Computed values

At the GGA-PBEsol level, Sn<sub>4</sub>GeSeTe<sub>4</sub> [R3m, rhombohedral] shows a volume per atom of 29.1 Å³ per atom.
At the r²SCAN level, WNi2 [Immm] (+1% biaxial strain in the (001) plane) shows a volume per atom of 12.3 Å³ per atom.
According to GGA-PBEsol, Ni4AuIn3 [P4/mmm] has a volume per atom of 14.5 Å³ per atom.
According to DFT-LDA, Tl<sub>2</sub>CdZnF<sub>6</sub> [P4/mmm, tetragonal] (at p = 4 GPa) has a volume per atom of 14.1 Å³ per atom.
According to PET-OMat-S (machine-learned potential), Ga5N2As3 [R3m] (at 3 GPa) has a volume per atom of 18.0 Å³ per atom.
According to MACE-MPA-0 (machine-learned potential), Li<sub>2</sub>InAlSe<sub>4</sub> [I-4, tetragonal] has a volume per atom of 25.3 Å³ per atom.
At the rev-vdW-DF2 level, BaPdInZn<sub>2</sub> [I4mm, tetragonal] shows a volume per atom of 23.7 Å³ per atom.
At the GGA-PBEsol level, SiO2 [Pna21] shows a volume per atom of 15.2 Å³ per atom. In the lab, SiO2 (P3221) shows a volume of 12.56 Å³/atom (298 K, diffraction).
According to SevenNet-l3i5 (machine-learned potential), Cs<sub>2</sub>Pd<sub>3</sub>Se<sub>4</sub> [Fmmm, orthorhombic] has a volume per atom of 31.6 Å³ per atom.
According to PET-MAD-S 1.6 (machine-learned potential), ScPt<sub>2</sub>Ga [I4/mmm, tetragonal] has a volume per atom of 15.9 Å³ per atom.
According to r2SCAN-L, RuPb<sub>2</sub> [I4/mcm, tetragonal] has a volume per atom of 22.3 Å³ per atom.
At the r²SCAN level, Hf<sub>2</sub>TiSiO<sub>8</sub> [I-4m2, tetragonal] (at p = 3 GPa) shows a volume per atom of 11.3 Å³ per atom.
According to GGA-PBEsol, Ag<sub>3</sub>As<sub>11</sub> [Cm, monoclinic] has a volume per atom of 24.1 Å³ per atom.
According to PET-OMat-S (machine-learned potential), SmBi<sub>2</sub>O<sub>4</sub>Cl [P4/mmm, tetragonal] has a volume per atom of 17.7 Å³ per atom. In experiments on SmBi2O4Cl (P4/mmm), the volume is 16.90 Å³/atom (diffraction).
At the PET-OMat-S (machine-learned potential) level, YSc<sub>5</sub>N<sub>4</sub> [C2/m, monoclinic] shows a volume per atom of 15.0 Å³ per atom.
According to SevenNet-l3i5 (machine-learned potential), BaCrNiAs2 [I-4m2] (at 8 GPa) (remark: doubtful: it relaxed to a cell whose proportions differ from the given one's by over 8%) has a volume per atom of 18.8 Å³ per atom.